Simulation summary

We ran r2SCAN+D4 on Tl₂Ba₂CaCu₂O₈ (#139) and found that its v_L is 4.71 km s⁻¹, its transverse sound velocity is 2.62 km s⁻¹ and its Debye temperature is 354 K. Measurements on it find a Debye temperature of 254 K.

When body-centered cubic V is calculated with revPBE, the v_L is 6.02 km s⁻¹, the transverse sound velocity is 2.41 km s⁻¹ and the Debye temperature is 335 K. In the lab, it shows a longitudinal speed of sound of 6.02 km/s, a transverse speed of sound of 2774 m/s (293 K) and a Debye temperature of 383 K (A2).

When alpha-La₂S₃ is calculated with RPBE, the v_L is 4.56 km s⁻¹, the transverse sound velocity is 2.41 km s⁻¹ and the Debye temperature is 270 K. When it is measured, the Debye temperature is 317 K (α).

When the potassium lutetium tungsten oxide KLuW₂O₈ (#15) is calculated with vdW-DF-cx, the v_L is 4.54 km s⁻¹, the transverse sound velocity is 2.32 km s⁻¹ and the Debye temperature is 323 K. Measurements on it find a Debye temperature of 303 K (calorimetric, T^3 term of the low-temperature heat capacity).

We ran r2SCAN+D3 on the lanthanum gold germanide LaAu₂Ge₂ (#139) and found that its v_L is 3.81 km s⁻¹, its transverse sound velocity is 1.92 km s⁻¹ and its Debye temperature is 233 K.

When fcc Ir is calculated with vdW-DF2, the v_L is 4.89 km s⁻¹, the transverse sound velocity is 2.86 km s⁻¹ and the Debye temperature is 375 K. Measurements on it find a longitudinal speed of sound of 5.38 km/s (298 K), a transverse speed of sound of 3050 m/s (fcc) and a Debye temperature of 420 K (cubic).

When galena (PbS) (Fm-3m) is calculated with vdW-DF3-opt2, the v_L is 3.65 km s⁻¹, the transverse sound velocity is 2.06 km s⁻¹ and the Debye temperature is 220 K. When it is measured, the longitudinal speed of sound is 3.65 km/s (from the elastic moduli and density), the transverse speed of sound is 1900 m/s (300 K, ultrasonic pulse-echo) and the Debye temperature is 228 K.

When pyrite-type PtSb₂ (#205) is calculated with revPBE+D3, the v_L is 4.38 km s⁻¹, the transverse sound velocity is 2.42 km s⁻¹ and the Debye temperature is 284 K. Measurements on it find a Debye temperature of 330 K (pyrite, single crystal, 0 K, calorimetric, approximate).